{"compound": "Sn2S3Se", "space_group": "Pmc21", "method": "revTPSS", "remark": "doubtful: it includes the strain energy of another functional's geometry", "formation energy from the elements [eV per atom]": -0.47}
{"compound": "Hf₃Se₄Te₂", "space_group": "No. 164", "system": "substitutional sulfur on the tellurium site, site fraction 1/8", "method": "LDA", "remark": "doubtful: it includes the strain energy of another functional's geometry", "ΔE_sub [eV]": -1.53}
{"compound": "Zn₄S₃O", "space_group": "No. 215", "system": "neutral hydrogen interstitial, 32-atom host supercell, chemical potentials taken from the elemental phases", "method": "PBE", "E_form [eV]": 0.83}
{"compound": "TiNbSi4", "space_group": "Amm2", "system": "neutral Nb vacancy, 30-atom cell, from the pure elements", "method": "vdW-DF-cx", "remark": "doubtful: it includes the strain energy of another functional's geometry", "E_form [eV]": 1.91}
{"compound": "tantalum molybdenum sulfide (Ta₄MoS₁₀)", "space_group": "No. 8", "method": "PBE+D3(BJ)", "density of electronic states g(E) within roughly 0.4 eV on either side of the Fermi level [states/eV per atom]": 0.474}
{"compound": "Sn₂GeSi", "space_group": "No. 156", "method": "PET-OMAD-S (machine-learned potential)", "average volume per atom [Å³/atom]": 27.5}
{"compound": "tungsten molybdenum selenide (WMoSe₄)", "space_group": "No. 51", "system": "two-dimensional crystal, 4-layer-thick film", "method": "LDA", "ionization energy [eV]": 5.15}
{"compound": "hafnium niobium carbide (Hf₅NbC₆)", "space_group": "No. 12", "method": "PBE", "density of electronic states g(E) within roughly 0.4 eV on either side of the Fermi level [states/eV per atom]": 0.188}
{"compound": "intermetallic Ag₅CuSn₂", "space_group": "No. 25", "method": "PBE", "density of electronic states g(E) within roughly 0.4 eV on either side of the Fermi level [states/eV per atom]": 0.277}
{"compound": "bcc Fe", "space_group": "Im-3m", "system": "neutral Fe vacancy, 32-atom cell", "method": "PBEsol", "density of electronic states g(E) within roughly 0.4 eV on either side of the Fermi level [states/eV per atom]": 1.008, "spin polarization ratio near the Fermi energy [%]": 28.07, "total spin moment per cell [μ_B]": 64.97, "max. atomic spin moment m_s [μ_B]": 2.257}
{"compound": "molybdenum sulfide (MoS₂)", "system": "neutral molybdenum-on-sulfur antisite defect in a sheet, 36-atom simulation cell", "method": "PBEsol", "remark": "doubtful", "EA [eV]": 4.52}
{"compound": "Ba3MgNb2O9", "space_group": "P-3m1", "system": "neutral O vacancy (next to 2 Nb), 30-atom cell", "method": "PBEsol", "remark": "doubtful", "total spin moment per cell [μ_B]": 0.224, "max. atomic spin moment m_s [μ_B]": 0.028}
{"compound": "B₆P", "space_group": "No. 166", "system": "neutral phosphorus-on-boron antisite defect (next to 5 B and 1 P), supercell of 28 atoms, under phosphorus-rich conditions", "method": "r2SCAN", "E_form [eV]": 5.07}
{"compound": "aluminum arsenide (AlAs)", "system": "thin (110)-oriented layer, roughly 8 angstroms thick", "method": "r2SCAN", "EA [eV]": 4.24}
{"compound": "platinum germanide (PtGe₄)", "space_group": "No. 125", "system": "(101) surface plane, 7.6 Å thick", "method": "PBEsol", "workfunction [eV]": 4.40}
{"compound": "CoSi", "system": "(001) film, about 9 Å thick, with Ni for the outermost Co", "method": "PBEsol", "mean distance to the closest neighbouring atom [angstrom]": 2.288, "thickness d from the bottommost to the topmost atom [angstrom]": 7.332, "substituent–host nearest-neighbor distance in the film [angstrom]": 2.259}
{"compound": "CdZnSe2", "space_group": "P3m1", "system": "(11-20) surface, 4.1 Å film", "method": "PW91", "remark": "doubtful: it includes the strain energy of another functional's geometry", "E_surf [J/m^2]": 0.19}
{"compound": "titanium sulfide (TiS)", "space_group": "No. 187", "method": "r2SCAN+rVV10", "remark": "doubtful: it includes the strain energy of another functional's geometry", "formation energy from the elements [eV per atom]": -1.73, "experiment": "TiS (P63/mmc): formation enthalpy -65 kcal/mol (298 K)"}
{"compound": "CdI2-type HfSe₂", "system": "two-dimensional crystal, 1L", "method": "HSE06@PBE", "EA [eV]": 4.61}
{"compound": "CaBe2Ge2-type Ni₂LaAs₂", "method": "PBE", "a [angstrom]": 4.273, "lattice parameter c [angstrom]": 9.487, "density [g cm⁻³]": 7.787, "mean distance to the closest neighbouring atom [angstrom]": 2.573, "minimum nearest-neighbour distance [angstrom]": 2.406, "experiment": "c = 9.47 Å (tetragonal CaBe2Ge2-type, diffraction)"}
{"compound": "gallium aluminum sulfide (GaAlS₃)", "space_group": "No. 12", "system": "(100) surface plane, 15.1 Å thick", "method": "HSE06@PBE", "EA [eV]": 4.99}
{"compound": "MgZn2O3", "space_group": "P3m1", "system": "(11-20) surface, 9.8 Å film", "method": "HSEsol", "ionization energy [eV]": 6.75}
{"compound": "Sn3GeS8", "space_group": "I-42m", "method": "PBE+D3(BJ)", "remark": "doubtful", "average ε_∞": 6.791, "n_∞ (orientational average)": 2.606}
{"compound": "cadmium mercury zinc telluride (CdHgZnTe₃)", "space_group": "No. 156", "method": "r2SCAN", "a [angstrom]": 4.530, "lattice parameter c [angstrom]": 11.16}